* YbBi2Te4 [I41/amd]: r²SCAN energy of formation -0.6 eV per atom
* Rb2PdP2 [Cmcm]: HSE06 calculated least direct gap 2.00 eV
* YbAu2 [I4/mmm]: r²SCAN net moment 0.0 μB per atom
* EuAl2Sb2O7 [R32]: r²SCAN volume 16 Å³ per atom
* AgHgInI6 [C2]: PBE net moment 0.0 μB per atom
* Mn2Hg15S3 [R-3m]: the learned potential PET-OMATPES, at its own relaxed structure and not DFT's volume in a learned potential, at its own relaxed structure 26.35 Å³ per atom, formation energy in a learned potential, at its own relaxed structures -0.222 eV per atom, energy above rivals in a learned potential, at its own relaxed structures 14 meV per atom
* Ni3Be4 [R-3]: PBEsol density 5.88 g/cm³, states at Fermi level 0.41 per eV per atom
* Cr2NiSi6 [C222]: PBE volume 12 Å³ per atom
* Ni5Te2O12 [R-3]: r2SCAN+U density 6.29 g/cm³, energy above competing phases 55 meV/atom
* Li3FeF5 [I4_1]: r2SCAN+U volume 10 Å³ per atom
* Cr2VO5 [C2/c]: r2SCAN+U calculated least direct gap 1.35 eV
* InI2 [I41]: PBE energy of formation -0.5 eV per atom
* Pd3Zn4 [Immm]: r²SCAN density 9.90 g/cm³, energy above competing phases 15 meV/atom, cohesive energy 3.12 eV/atom, states at Fermi level 0.23 per eV per atom
* ordered Rb0.5Na0.5InTe2 [I422], temperature: 300, doping: 20: r2SCAN with spin-orbit coupling conductivity mass with 10²⁰ electrons per cm³ at 300 K 0.38 mₑ, peak power factor with electrons at 300 K for 10 fs 2.2 μW/(cm K²), peak power factor with electrons at 300 K for 10 fs along the best axis 2.5 μW/(cm K²), conductivity mass with 10²⁰ holes per cm³ at 300 K 1.06 mₑ, peak power factor with holes at 300 K for 10 fs 10.3 μW/(cm K²), peak power factor with holes at 300 K for 10 fs along the best axis 11.5 μW/(cm K²)
* NaSrIrH6 [F-43m]: r²SCAN net moment 0.0 μB per atom
* NbO2 [P63/mmc]: r²SCAN (remark: the magnetic order is undecided) largest atomic moment 0.29 μB, magnetisation 0.00 T, size of the spin polarisation at Fermi level 0.0 %, lead of parallel spins over the best other order -2.3 meV per magnetic atom
* Fe2(NH3)2S3 [C2]: r²SCAN calculated band gap 1.2 eV
* La4Pd3As4 [Imm2]: PBE energy of formation -1.3 eV per atom
* Ca2FeReO6 [P21/c]: PBE energy of formation -2.1 eV per atom
* Ba2MnSnO6 [R-3m]: r²SCAN largest atomic moment 2.50 μB, magnetisation 0.00 T, lead of parallel spins over the best other order -8 meV per magnetic atom
* Y2Co2I [P6_3/mmc]: r²SCAN (remark: the magnetic order is undecided) net moment 0.6 μB per atom
* TmPd3In2 [P-3m1]: PBE energy of formation -0.7 eV per atom
* Sc3Rh3Sn2 [P6_3/mcm], without spin polarization: r²SCAN volume 19 Å³ per atom
* nickel(II) sulfate (NiSO4) [Cmcm]: PBE volume 11 Å³ per atom [measured: volume = 10.68 Å³/atom (diffraction)]